{"formula": "rock-salt ScN", "sg": "Fm-3m", "case": "Pd substituting for Sc, 1 in 16", "xc": "r2SCAN", "computed widest gap near the Fermi level [eV]": 0.405, "computed gap between filled and empty levels [eV]": 0.000, "experiment": "undoped ScN (Fm-3m): band gap = 0.9 eV"}
{"formula": "BaSbAs2", "sg": "C2/m", "case": "substitutional In on the Sb site (InSb), substituted fraction x = 1/8", "xc": "HSE06", "substitution energy [eV]": 0.63}
{"formula": "SnSiGe2", "sg": "P-4m2", "case": "Pb substituting for Si (site 2 of 2), 1 in 6", "xc": "AM05", "remark": "doubtful: it includes the strain energy of another functional's geometry", "substitution energy [eV]": 0.52}
{"formula": "AgSbSe3", "sg": "C2/m", "case": "neutral Sb-site vacancy (VSb), vs. pure elements, 30 atoms/cell", "xc": "HSE06", "remark": "doubtful: it includes the strain energy of another functional's geometry", "defect formation energy [eV]": 1.99}
{"formula": "Sn2Si5C6Ge", "sg": "R3m", "case": "substitutional N on the C site (NC) (site 4 of 6), substituted fraction x = 1/18", "xc": "r²SCAN+SOC", "density of states within about 0.4 eV of the Fermi level [states/eV per atom]": 0.118}
{"formula": "Cu2SiS3", "sg": "Cmc21", "case": "V substituting for Si, 1 in 6", "xc": "evGW@r²SCAN", "remark": "doubtful", "computed widest gap near the Fermi level [eV]": 1.184, "experiment": "undoped Cu2SiS3 (Cc): band gap = 2.56 eV (powder)"}
{"formula": "Pb5STe4", "sg": "C2/m", "case": "(100) face, 12.9 Å thick", "xc": "GAM", "ionization potential [eV]": 4.78}
{"formula": "PdPt3Se8", "sg": "R-3", "xc": "LDA", "density of states within about 0.4 eV of the Fermi level [states/eV per atom]": 0.573, "Poisson's ratio (Hill average)": 0.370, "longitudinal speed of sound in a polycrystal [km/s]": 4.325, "transverse speed of sound in a polycrystal [km/s]": 1.962, "elastic Debye temperature [K]": 247.5}
{"formula": "CaHg2", "sg": "P6/mmm", "case": "neutral antisite Hg on the Ca sublattice (HgCa), 36-site supercell, μ_Hg at the Hg-rich limit", "xc": "HSE06", "remark": "doubtful: it includes the strain energy of another functional's geometry", "defect formation energy [eV]": 0.18}
{"formula": "Ni3Sb2As2", "sg": "P21/c", "case": "(010) face, 6.4 Å thick", "xc": "PBEsol", "density of states within about 0.2 eV of the Fermi level [states/eV per atom]": 1.019}
{"formula": "LaNi2Ga", "sg": "R-3m", "case": "(11-20) face, 12.4 Å thick", "xc": "HSE06", "work function [eV]": 3.46}
{"formula": "Ti6CoRu7Al2", "sg": "C2", "xc": "HSE06", "computed band gap [eV]": 0.00}